Calculated properties

Task: estimate the rev-vdW-DF2 result for carbon monoxide (CO) [Pnma].
Answer: volume per atom 20.9 Å3/atom

Q: What does PBEsol give for 3R β-CuCNS?
A: The volume per atom is 16.6 Å3/atom.
Measurements on CuCNS (Pbca) find a volume of 16.53 Å³/atom (diffraction).

Task: estimate the r2SCAN result for Ba2ULi2S5 [C2/m].
Answer: formation energy per atom -2.06 eV per atom

Q: What does HSE03 give for Na2SrSe2 [P-3m1]?
A: The calculated bandgap energy is 3.18 eV.

Q: What does SCAN+rVV10 give for Al2ZrO5 [Cmcm]?
A: The harmonic mean of the directional hole effective masses is 1.169 m_0.

Task: estimate the rVV10 result for ZnPbSi4N2 [P-6m2] (fixed ZnPbGe4N2 cell).
Answer: electronic density of states near the Fermi level (within about 0.2 eV) 0.355 states/eV per atom

Task: estimate the rev-vdW-DF2 result for PtSn2Ta2S10 [P-3m1] (fixed PtSn2V2S10 cell).
Answer: avg. NN distance rNN 2.497 angstrom and mean Ta-site bond distance (CN = 6) 2.502 angstrom

Q: What does r2SCAN give for TiWCo4Ag2 [P-4m2]?
A: The electronic density of states near the Fermi level (within about 0.2 eV) is 0.425 states/eV per atom.

Task: estimate the PBEsol result for MgAl2SiO6 [R3].
Answer: volume per atom 8.7 Å3/atom

Q: What does LDA give for Fe4Pt [I4/m] (parallel (FM) spin order)?
A: The volume per atom is 11.8 Å3/atom.

Q: What does rVV10 give for C17H22O5S [P1] (at 6 GPa)?
A: The harmonic mean of the directional hole effective masses is 2.694 m_0.

Task: estimate the LAK result for RuCu3Al6 [P3m1] (remark: doubtful: the cell isn't fully relaxed).
Answer: electronic density of states near the Fermi level (within about 0.2 eV) 0.196 states/eV per atom

Q: What does PBEsol give for CoPTe [P213]?
A: The formation energy per atom is -0.38 eV per atom.

Q: What does HSE06 give for FeIrNi6 [P4/mmm]?
A: The calculated bandgap energy is 0.00 eV.

Task: estimate the evGW@r2SCAN result for silver carbonate (Ag2CO3) [P21/m] (-1% strain applied along the [001] axis).
Answer: calculated bandgap energy 2.81 eV
In experiments on unstrained Ag2CO3 (monoclinic, P21/m), the band gap is 2.5 eV.

Task: estimate the HSE06 result for CuNiAl12 [R-3].
Answer: electronic density of states near the Fermi level (within about 0.4 eV) 0.312 states/eV per atom

Q: What does PBEsol give for magnesium metasilicate (MgSiO3) [P21/c] ((100)-plane biaxial strain: +3%, cell clamped out of plane) (remark: without LO-TO splitting)?
A: The top zone-centre optical mode is 1087 1/cm.
Measurements on unstrained MgSiO3 (R-3) find a highest zone-centre phonon of 802 cm⁻¹ (powder, 293 K, Raman spectroscopy).

Q: What does HSE06 give for MgNi2Ga [P42/mmc]?
A: The electronic density of states near the Fermi level (within about 0.4 eV) is 0.386 states/eV per atom.

Task: estimate the MACE-MPA-0+D3(BJ) (machine-learned potential) result for IrSeSO8 [Cm].
Answer: modulus of rigidity (Hill average) 5.90 GPa, VRH-averaged elastic modulus E 15.27 GPa and Poisson's ratio (Voigt–Reuss–Hill average) 0.293

Q: What does SevenNet-l3i5 (machine-learned potential) give for yttrium hexaboride (YB6) [Pm-3m]?
A: The volume per atom is 9.9 Å3/atom.

Q: What does r2SCAN give for WPO4F [C2/c]?
A: The volume per atom is 13.2 Å3/atom.

Task: estimate the WC result for Sc2PdAuGa4 [Amm2] (remark: doubtful: it includes the strain energy of another functional's geometry).
Answer: formation energy per atom -0.72 eV per atom

Q: What does PBEsol give for Sn7S6Se [R-3]?
A: The formation energy per atom is -0.46 eV per atom.

Q: What does PET-OMat-S+D3(BJ) (machine-learned potential) give for zirconium diselenide (ZrSe2) [R-3m]?
A: The K0 is 37 GPa.

Q: What does rVV10 give for C12H4I4Se2S4 [P-1] (remark: without LO-TO splitting)?
A: The top zone-centre optical mode is 3133 1/cm.

Task: estimate the HSE06 result for Ti3Si2O [C2/m].
Answer: softest optical mode frequency at q = 0 (negative if unstable) -127.2 1/cm

Q: What does SCAN give for CdMnS2 [Cm] (+0.5% biaxial strain in the (100) plane)?
A: The largest single-site spin moment (m_max) is 4.301 Bohr magnetons.

Task: estimate the rev-vdW-DF2 result for CO2 [P42/mnm] (at 1.5 GPa).
Answer: electron band mass 0.78 m_0

Q: What does SevenNet-0 (machine-learned potential) give for wolframite nickel tungstate?
A: The volume per atom is 11.2 Å3/atom.
When it is measured, the volume is 10.65 Å³/atom (diffraction).

Q: What does PBEsol+DMFT give for Hf3TaFe4 [P4/mmm]?
A: The max. long-lived d moment (PM state) is 0.452 Bohr magnetons, the largest instantaneous d-shell moment m_inst is 1.722 Bohr magnetons and the effective mass enhancement is 1.579.

Q: What does rev-vdW-DF2 give for HgO [P3221] (+0.75% biaxial strain in the (10-10) plane)?
A: The calculated Eg^dir is 1.222 eV.

Q: What does HSE06 give for rock-salt yttrium nitride ((110)-plane biaxial strain: +1.6%, cell clamped out of plane)?
A: The calculated Eg^dir is 1.578 eV, the energy relative to the unstrained structure is 9.400 meV per atom and the average in-plane stress (tensile positive) is 6.452 GPa.
When unstrained YN (Fm-3m) is measured, the smallest direct gap is 1.45 eV (powder, optical absorption edge).